CsDyCdSe3 (Cmcm): calculated and measured properties

### Volume
| source | value | notes |
|---|---|---|
| hybrid DFT (HSE06) | 32.3 Å³/atom | calculated |
| rev-vdW-DF2 | 30.99 Å³/atom | calculated |
| r2SCAN+D4 | 31.41 Å³/atom | calculated |
| DFT (PBE) | 32.82 Å³/atom | calculated |
| r2SCANh | 31.92 Å³/atom | calculated |
| PBE0 | 32.21 Å³/atom | calculated |
| DFT (r2SCAN) | 31.97 Å³/atom | calculated |
| BLYP | 35.39 Å³/atom | calculated |
| DFT (PBEsol) | 30.48 Å³/atom | calculated |
| r2SCAN+D3 | 31.03 Å³/atom | calculated |
| DFT (LDA) | 28.94 Å³/atom | calculated |
| RPBE | 35.11 Å³/atom | calculated |
| BEEF-vdW | 33.39 Å³/atom | calculated |
| optB88-vdW | 31.4 Å³/atom | calculated |
| expt. | 31.00 Å³/atom | 153 K, diffraction |

### Band gap
| source | value | notes |
|---|---|---|
| r2SCAN+U, with Dy³⁺ and U = 5 eV, on the r2SCAN+rVV10 structure | 2.23 eV | calculated |
| expt. | 2.51 eV | single crystal, (001) face |
| expt. | 2.57 eV | single crystal, (010) face |

### Density
| source | value | notes |
|---|---|---|
| hybrid DFT (HSE06) | 5.52 g/cm³ | calculated |
| DFT (r2SCAN) | 5.58 g/cm³ | calculated |
| r2SCAN+rVV10 | 5.77 g/cm³ | calculated |
| expt. | 5.755 g/cm³ | orthorhombic, 153 K, X-ray density |